{"compound": "BeHgZn2S4", "space_group": "R3m", "system": "under uniaxial strain of +1.5% in the [1-100] direction", "method": "GGA-PBEsol", "computed VBM–CBM gap [eV]": 0.97}
{"compound": "Ag2RhCu", "space_group": "P4mm", "method": "GGA-PBEsol", "C12 [GPa]": 116.0, "C13 [GPa]": 143.4, "C33 [GPa]": 177.1, "C44 [GPa]": 75.61, "largest local magnetic moment (spin contribution) [μB]": 0.276, "Drude ħω_p (rms average over x, y and z) [eV]": 5.251}
{"compound": "Ga2BiSbO8", "space_group": "Cmmm", "method": "GGA-PBEsol", "E_form [eV atom⁻¹]": -1.46}
{"compound": "LuSbI6", "space_group": "C2", "method": "DFT-LDA", "hole effective mass (harmonic mean over directions) [m0]": 0.920}
{"compound": "ordered Al0.5Ga1.5Te3", "space_group": "P1", "method": "PET-OMAD-S (machine-learned potential)", "bulk modulus [GPa]": 27}
{"compound": "In4As2NP", "space_group": "Cm", "system": "under uniaxial strain of +2% in the [001] direction", "method": "MACE-MPA-0 (machine-learned potential)", "lowest optical phonon frequency at Γ (imaginary shown as negative) [cm^-1]": 47.08}
{"compound": "ordered ZnSiP0.5As1.5", "space_group": "C2", "system": "biaxial ε_∥ = +1%, (001) plane", "method": "GGA-PBEsol", "elastic strain energy [meV/atom]": 1.909, "average in-plane normal stress (+ tensile, − compressive) [GPa]": 1.469}
{"compound": "Be4Se3O", "space_group": "P-43m", "system": "under uniaxial strain of +1% in the [110] direction", "method": "GGA-PBEsol", "remark": "without LO-TO splitting", "top zone-centre optical mode [cm^-1]": 645}
{"compound": "Cu4TiTe4", "space_group": "I-42m", "system": "under uniaxial strain of -0.75% in the [110] direction", "method": "DFT-LDA", "elastic strain energy [meV/atom]": 0.339, "uniaxial stress σ (positive in tension) [GPa]": -0.635}
{"compound": "ordered Mg0.25Cd0.75Se0.25Te0.75", "space_group": "Cm", "method": "HSE", "computed VBM–CBM gap [eV]": 1.64}
{"compound": "InAlN2", "space_group": "I-42d", "method": "vdW-DF-cx", "average volume per atom [Å³ per atom]": 13.0}
{"compound": "NiCo2Pd", "space_group": "P4mm", "method": "GGA-PBEsol", "density [g/cm3]": 10.16, "mean nearest-neighbour distance [Å]": 2.461, "unit-cell edge length a [Å]": 2.571, "lattice parameter c [Å]": 6.991, "average of the 12 shortest interatomic distances from the Ni site [Å]": 2.546}
{"compound": "RbMgAsBrCl5", "space_group": "P1", "method": "r²SCAN", "highest Γ-point phonon frequency of the simulation cell [cm^-1]": 311.7, "alloy formation enthalpy from the P312 parent compounds RbMgAsCl6 and RbMgAsBr6 [meV/atom]": -1.076}
{"compound": "Mo4AlSnC2", "space_group": "P-6m2", "method": "HSE", "remark": "doubtful: it includes the strain energy of another functional's geometry", "E_form [eV atom⁻¹]": -0.06}
{"compound": "ordered PbS0.5Se0.25Te0.25", "space_group": "P4mm", "system": "under uniaxial strain of +1.5% in the [100] direction", "method": "rev-vdW-DF2", "elastic strain energy [meV/atom]": 1.124, "uniaxial stress σ (positive in tension) [GPa]": 0.785}
{"compound": "ZrTi2Se6", "space_group": "P-3m1", "system": "under uniaxial strain of -1.2% in the [1-100] direction", "method": "r2SCAN+D3(BJ)", "average volume per atom [Å³ per atom]": 22.9}
{"compound": "Ag2Al2Se3S", "space_group": "C2", "method": "SCAN", "remark": "doubtful", "hole effective mass (harmonic mean over directions) [m0]": 0.575}
{"compound": "SnWSSe3", "space_group": "P3m1", "system": "on the lattice of TiWSSe3", "method": "HSE", "computed VBM–CBM gap [eV]": 0.00}
{"compound": "ruthenium (Ru)", "space_group": "R-3m", "method": "TPSS", "computed VBM–CBM gap [eV]": 0.00, "measured": "Ru (phase not stated): band gap 0 eV (a metal, no gap)"}
{"compound": "cubic rubidium calcium bromide", "method": "r²SCAN", "remark": "without LO-TO splitting", "top zone-centre optical mode [cm^-1]": 213}
{"compound": "Ti2CGe MAX phase", "space_group": "P63/mmc", "method": "r²SCAN", "unit-cell edge length a [Å]": 3.086, "lattice parameter c [Å]": 12.89, "density [g/cm3]": 5.633, "mean nearest-neighbour distance [Å]": 2.274, "minimum distance from C to its nearest neighbors [Å]": 2.122, "distance from C to its farthest first-shell neighbor [Å]": 2.122, "measured": "a = 3.078 Å (powder), density 5.68 g/cm³ (theoretical density from lattice parameters)"}
{"compound": "La2PdSi", "space_group": "Amm2", "system": "at the lattice parameters of La2CuSi", "method": "HISS+SOC", "D(E) averaged from about 0.2 eV below to about 0.2 eV above E_F [states/eV per atom]": 0.363, "average Fermi velocity [10⁵ m/s]": 2.861}
{"compound": "SnSiS2Se2", "space_group": "C2", "method": "GGA-PBEsol", "E_form [eV atom⁻¹]": -0.43}
{"compound": "B2 RhAl", "space_group": "Pm-3m", "method": "HSE", "E_form [eV atom⁻¹]": -1.36, "measured": "formation enthalpy -212.7 kJ/mol (powder, direct synthesis calorimetry)"}
{"compound": "Ca2NiAuIn4", "space_group": "Amm2", "method": "r²SCAN", "average volume per atom [Å³ per atom]": 22.5}
{"compound": "BaAlAs2O8", "space_group": "P-3m1", "system": "at the lattice parameters of BaAlP2O8", "method": "r²SCAN", "remark": "without LO-TO splitting", "top zone-centre optical mode [cm^-1]": 1077}
{"compound": "Mg4Rh2SnGe", "space_group": "P-6m2", "method": "PET-MAD-S 1.6 (machine-learned potential)", "lowest optical phonon frequency at Γ (imaginary shown as negative) [cm^-1]": 78.50}
{"compound": "MgSnF6", "space_group": "P312", "method": "GGA-PBEsol", "static dielectric constant ε_0": 5.4}
{"compound": "KNaCdS2", "space_group": "P2/c", "method": "GGA-PBEsol", "CBM effective mass [m0]": 0.33}
{"compound": "KScPo2", "space_group": "P63/mmc", "method": "HSE", "computed VBM–CBM gap [eV]": 1.37}
{"compound": "SnGeSi", "space_group": "P3m1", "system": "biaxial ε_∥ = -1%, (0001) plane", "method": "GFN1-xTB (tight binding)", "remark": "without LO-TO splitting", "top zone-centre optical mode [cm^-1]": 441}
{"compound": "ZrTa2C", "space_group": "Cmmm", "system": "+2% biaxial strain in the (001) plane", "method": "DFT-LDA", "D(E) averaged from about 0.2 eV below to about 0.2 eV above E_F [states/eV per atom]": 0.535, "average Fermi velocity [10⁵ m/s]": 3.379, "elastic strain energy [meV/atom]": 17.05, "average in-plane normal stress (+ tensile, − compressive) [GPa]": 8.447}